Crystal; Symmetry; Case; Method; Result; measured
Mg3MnScN4; I-4m2; -; DFT-r2SCAN; calculated minimum direct band gap 1.24 eV; -
Mn6SiB2; Immm; -; r²SCAN+DMFT at 600 K with a fixed double counting, paramagnetic; "Eg (DMFT, paramagnetic) 0.0 eV; maximum root-mean-square z component of the instantaneous local moment in DMFT 2.38 μ_B; largest long-time local moment (z component, paramagnetic DMFT) 1.44 μ_B"; -
ThNi2Ir3; P6/mmm; -; DFT-r2SCAN; volume per atom 16.0 Å3/atom; -
Mn2CuAl; Fm-3m; -; DFT-r2SCAN; "largest atomic magnetic moment 3.65 μ_B; magnetization 0.00 T; modulus of the electron spin polarization P(EF) 0.00 %; FM stabilisation energy against the most favourable competing order -15 meV per magnetic atom"; -
Bi2WTe5; P3; -; r²SCAN+rVV10; "ρ 7.96 g/cm³; energy relative to competing phases 135 meV per atom; energy of cohesion 3.33 eV per atom; Fermi-level density of states 0.34 per eV per atom"; -
Y3Rh2Ge; Immm; -; DFT-r2SCAN; heat of formation -0.82 eV per atom; -
Be3Zn3P4; Pmm2; (011) surface; DFT-PBEsol; surface energy γ 0.59 J/m2; -
Lu2ZrO5; P-1; -; DFT-r2SCAN; "ρ 8.34 g/cm³; energy relative to competing phases 17 meV per atom; energy of cohesion 7.38 eV per atom"; -
IrP2O5; C2/m; -; PET-MAD, harmonic, on a structure that the potential relaxed and DFT didn't; "frequency of the softest zone-centre optic mode with a machine-learning interatomic potential (negative when imaginary) -68 cm⁻¹; ML-potential frequency of the top Gamma-point phonon excluding the LO shift 1138 cm⁻¹; lowest cell-doubling zone-boundary phonon frequency (MLIP, imaginary modes shown as negative) -63 cm⁻¹; largest imaginary phonon frequency from a machine-learning potential (given as negative, 0 if none) -68 cm⁻¹; maximum phonon frequency (machine-learning potential) 1162 cm⁻¹"; -
Mn2Co3Ir; P-3m1; -; DFT-r2SCAN; "shear modulus of elasticity 117 GPa; elastic modulus (E) 295 GPa"; -
IrO2; P-3m1; -; DFT-r2SCAN; heat of formation -0.65 eV per atom; IrO2 (P42/mnm): formation enthalpy = -243 kJ/mol (298 K, Barin thermochemical tables)
IrI2Br2; P-1; -; r²SCAN+rVV10; "ρ 6.28 g/cm³; energy relative to competing phases 13 meV per atom; energy of cohesion 2.94 eV per atom"; -